DFT results

When Cu₃Sc₅S₄ (space group R3̄m) is calculated with r²SCAN, the bulk modulus K is 102 GPa.

We ran r2SCAN+rVV10 on VSe (space group R-3m) and found that its bulk modulus K is 84 GPa.

We ran r2SCAN+U on NiFe₄W₃O₁₆ (space group C2) and found that its bulk modulus K is 178 GPa.

In experiments on Sb2Se3 (Pnma), the bulk modulus is 30 GPa (powder, pressure-volume equation of state). When orthorhombic Sb₂Se₃ (space group Pnma) is calculated with r2SCAN+rVV10, the bulk modulus K is 27 GPa.

When CrRuTcO₃F₆ (space group P3c1) is calculated with r2SCAN+U, the bulk modulus K is 50 GPa.

When double perovskite Ca₂ScSbO₆ is calculated with r²SCAN, the bulk modulus K is 163 GPa.

When NbV₂Se₂ (space group P3̄) is calculated with r2SCAN+rVV10, the bulk modulus K is 64 GPa.

When HBO₂ (space group P3₂) is calculated with r2SCAN+rVV10, the bulk modulus K is 131 GPa.

When FePdSb6 (space group Pn-3) is calculated with r2SCAN+rVV10, the bulk modulus K is 93 GPa.

As measured, VI2 (P-3m1) has a bulk modulus of 27.4 GPa. When VI2 (space group Pnnm) is calculated with r2SCAN+U+rVV10, the bulk modulus K is 35 GPa.

When Y₃NiBSe₇ (space group P6₃) is calculated with r²SCAN, the bulk modulus K is 63 GPa.

We ran r²SCAN on Mn₃CoIr₂₄ (space group R3̄m) and found that its bulk modulus K is 326 GPa.

We ran GGA-PBEsol on CoNiCu (space group P3̄m1) and found that its bulk modulus K is 212 GPa.

We ran r2SCAN+rVV10 on Th2TeS (space group P63/mmc) and found that its bulk modulus K is 97 GPa.

We ran r²SCAN on Mg2MnVO4 (space group P2/m) and found that its bulk modulus K is 171 GPa.

We ran r2SCAN+U on HfVO₃ (space group Pnma) and found that its bulk modulus K is 147 GPa.

When SrCaNi₂O₄ (space group I4/mmm) (no spin) is calculated with r²SCAN, the bulk modulus K is 143 GPa.

We ran r²SCAN on Ba₃P₄ (space group Fdd2) and found that its bulk modulus K is 37 GPa.

When BiGaO₃ (space group P2₁/m) is calculated with r²SCAN, the bulk modulus K is 87 GPa.

We ran r2SCAN+U on Li₂Mn₂F₇ (space group P1̄) and found that its bulk modulus K is 37 GPa.

We ran r²SCAN on YCo₂Al₂B (space group P4/mmm) and found that its bulk modulus K is 136 GPa.

We ran r2SCAN+rVV10 on InGaSbSe (space group P3̄m1) and found that its bulk modulus K is 38 GPa.

When Fe21Ti9O40 (space group P1) is calculated with r2SCAN+U, the bulk modulus K is 176 GPa.

We ran r²SCAN on CuInSiSe4 (space group I-4) and found that its bulk modulus K is 39 GPa.